1. Co3Ni3P2As4 in Cm, neutral Ni on the As site (NiAs) (site 3 of 4), 24-atom cell, from the pure elements: DFT (PBE) (remark: doubtful: it includes the strain energy of another functional's geometry) E_f 1.3 eV
2. rock-salt TiC in Fm-3m: r2SCAN+rVV10 DOS within ~0.4 eV of EF 0.135 states/eV per atom, Hill shear modulus 196.3 GPa, VRH-averaged elastic modulus E 473.1 GPa, C11 539.0 GPa, C12 131.2 GPa, C44 191.4 GPa; vs experimental value: shear modulus = 186 GPa (single crystal, 298 K, carbon-deficient, C/Ti 0.91), Young's modulus = 460 GPa (sound velocity), C11 = 500 GPa (NaCl structure), C12 = 113 GPa (NaCl structure), C44 = 175 GPa (cubic, single crystal, 298 K)
3. Cs2O (11-20) surface in R-3m, 8.5 Å film: hybrid DFT (HSE06) computed direct band gap 1.411 eV; vs experimental value: bulk Cs2O (R-3m): smallest direct gap = 2.2 eV (powder, 4.2 K, optical absorption)
4. ScV2N2Br (11-20) surface in P-6m2, 7.8 Å film: DFT (PBE) avg. NN distance rNN 2.065 angstrom, height difference between the highest and lowest nuclei in the film 8.302 angstrom, shortest interatomic distance 1.813 angstrom
5. Mo3SeS5 in Cm: PBE+D3(BJ) lattice parameter a 5.494 angstrom, lattice parameter b 9.515 angstrom, c-axis lattice parameter 6.321 angstrom, theoretical density 5.534 g/cm3, avg. NN distance rNN 2.412 angstrom, lattice angle β of the conventional cell 106.8 deg
6. In4GaSb3As2 in Cm: SCAN computed bandgap 0.0 eV
7. Ga6PAs5 in P3m1: DFT (r2SCAN) lattice parameter a 3.968 angstrom, c-axis lattice parameter 19.65 angstrom
8. Ir2NbVO8 in Pmmm: AM05 DOS within ~0.4 eV of EF 0.439 states/eV per atom, spin polarization around the Fermi energy 25.58 %, highest spin moment of any atom 0.791 μB
9. K4Ag2NbVS8 in F222: DFT (r2SCAN) theoretical density 2.961 g/cm3, avg. NN distance rNN 2.536 angstrom, lattice parameter a 5.858 angstrom, lattice parameter b 13.15 angstrom, c-axis lattice parameter 22.49 angstrom, mean nearest-neighbour (NN) distance of vanadium for a coordination number of 4 2.171 angstrom
10. Zr2Si (101) surface in I4/mcm, 6.2 Å film: SevenNet-l3i5 (machine-learned potential) γ_surf 1.7 J/m²
11. Mg2LaTe3F in P-6m2, neutral vacancy on the F sublattice (VF), under +1.6% of biaxial strain in the (0001) plane (on the ordered crystal's own axes), 28-atom cell: DFT (PBEsol) (remark: doubtful: the moment doesn't fit the electron count, so bands are partly filled on this k-mesh) total spin magnetic moment of the cell 0.799 μB, highest spin moment of any atom 0.088 μB
12. ordered In0.6Ga0.4As in Imm2: SevenNet-l3i5 (machine-learned potential) (remark: without LO-TO splitting) highest-frequency Γ mode without LO–TO splitting 225 cm-1; vs experimental value: In0.6Ga0.4As (alloy, F-43m): highest zone-centre phonon = 255 cm⁻¹ (far-infrared reflectivity)
13. PtTe in R-3m, neutral vacancy on the Te sublattice (VTe), 28-atom cell, Pt-rich: rev-vdW-DF2 E_f 1.8 eV
14. ordered Sn0.5Ge0.5Sb (110) surface in I-42d, 11.5 Å film: DFT-LDA E_vac − EF 4.3 eV
15. In3GaSe2S4 in P1: DFT-LDA (remark: doubtful) DOS within ~0.4 eV of EF 0.020 states/eV per atom
16. Cd2Al3GaSe8 in C2: TPSS (remark: doubtful: it includes the strain energy of another functional's geometry) E_form -0.8 eV atom⁻¹
17. CdInGaSe4 in I-4: DFT (PBEsol) hole conductivity effective mass (directional harmonic mean) 0.242 m0, Hill shear modulus 18.54 GPa, VRH-averaged elastic modulus E 47.01 GPa, C11 48.55 GPa, C12 27.05 GPa, C13 25.93 GPa
18. VWMo2Si8 in I-4m2, neutral Si vacancy (next to 3 Mo, 5 Si and 2 W), 24-atom cell, from the pure elements: DFT (PBE) E_f 2.9 eV
19. ordered PtGe0.375Si0.625 in Cm, neutral Ge on the Si site (GeSi) (next to 1 Ge, 6 Pt and 1 Si), 32-atom cell: DFT (PBEsol) DOS within ~0.4 eV of EF 0.255 states/eV per atom
20. CdMnSSe in R3m: DFT-LDA (remark: not the ground state; doubtful: it includes the strain energy of another functional's geometry) E_form -0.4 eV atom⁻¹
21. Mo3ReS5Te3 in Cm, nanosheet, 2 layers: DFT (PBEsol) DOS within ~0.2 eV of EF 0.366 states/eV per atom
22. CuZn2As2O8 (001) surface in P-1, 18.8 Å film: DFT (PBEsol) EA 6.4 eV
23. InSb, (110)-oriented film, about 9 Å thick, with As for the outermost Sb: hybrid DFT (HSE06) EA 4.0 eV
24. Pt2Al3 in P-3m1, (0001) surface, 15.7 Å film: EAM (force field) γ_surf 0.9 J/m²
25. CdSnSbBi in R3m: DFT (r2SCAN) DOS within ~0.4 eV of EF 0.166 states/eV per atom
26. thortveitite-type In2Si2O7 (110) surface, 5.1 Å film: DFT-LDA computed bandgap 2.2 eV
27. PtCoCuNi5 in I2_12_12_1: PET-OMat-S (machine-learned potential) bulk modulus K 195 GPa
28. Ga3Al3As5Sb in P3m1, As-site Si (SiAs) (site 3 of 5), 1 in 15: DFT (PBE) lattice parameter a 4.086 angstrom, c-axis lattice parameter 20.42 angstrom, average distance from the dopant site to its 4 nearest neighbors 2.426 angstrom, change in average atomic volume -0.534 %
29. ordered Sc0.5Ga0.5N (11-20) surface in P3m1, 10.1 Å film: hybrid DFT (HSE06) EA 2.0 eV
30. BiCu (11-20) surface in P6_3/mmc, 8.8 Å film: DFT (PBE) avg. NN distance rNN 2.660 angstrom, height difference between the highest and lowest nuclei in the film 6.530 angstrom, shortest interatomic distance 2.595 angstrom
31. alpha-LiBO2 (010) surface, 6.6 Å film: AM05 ionisation energy 6.4 eV
32. MoGeSi (110) surface in I4mm, 11.6 Å film: WC DOS within ~0.2 eV of EF 0.551 states/eV per atom